First-principles data

- FeNbI6 (P-31m): r2SCAN+U+rVV10 (remark: the magnetic order is undecided) highest magnetic moment on any atom 3.64 μ_B, spontaneous magnetization 0.00 T, energetic preference for ferromagnetism over the lowest-lying alternative ordering -0.2 meV per magnetic atom
- V2OF5 (C2): r2SCAN+U highest magnetic moment on any atom 1.54 μ_B, spontaneous magnetization 0.26 T, energetic preference for ferromagnetism over the lowest-lying alternative ordering 2 meV per magnetic atom
- MnRu (Pnma): r²SCAN highest magnetic moment on any atom 3.45 μ_B, spontaneous magnetization 0.00 T, absolute value of the spin polarization at E_F 0.0 %, energetic preference for ferromagnetism over the lowest-lying alternative ordering -198 meV per magnetic atom
- MnB₃ (C2/m): r²SCAN highest magnetic moment on any atom 0.67 μ_B, spontaneous magnetization 0.00 T, absolute value of the spin polarization at E_F 0.0 %, energetic preference for ferromagnetism over the lowest-lying alternative ordering -10 meV per magnetic atom
- LiFeO₂ (lithium iron dioxide) (I4̄2d): GGA-PBE highest magnetic moment on any atom 3.22 μ_B, spontaneous magnetization 0.00 T, energetic preference for ferromagnetism over the lowest-lying alternative ordering -612 meV per magnetic atom [experimental value: LiFeO2 (tetragonal, I41/amd): ordered moment 4.5 μB (for Fe, 77 K)]
- NiFe₂TiO₆ (R3): r2SCAN+U highest magnetic moment on any atom 3.95 μ_B, spontaneous magnetization 0.92 T, energetic preference for ferromagnetism over the lowest-lying alternative ordering -63 meV per magnetic atom
- WFeB (P6̄2m): GGA-PBE highest magnetic moment on any atom 1.28 μ_B, spontaneous magnetization 0.00 T, absolute value of the spin polarization at E_F 0.0 %, energetic preference for ferromagnetism over the lowest-lying alternative ordering -6 meV per magnetic atom [experimental value: WFeB (Pnma): ordered moment 0.8 μB (for Fe, 8 K, neutron powder diffraction)]
- EuGd₂S₄ (I4̄2d): GGA-PBE highest magnetic moment on any atom 6.83 μ_B, spontaneous magnetization 0.53 T, energetic preference for ferromagnetism over the lowest-lying alternative ordering -30 meV per magnetic atom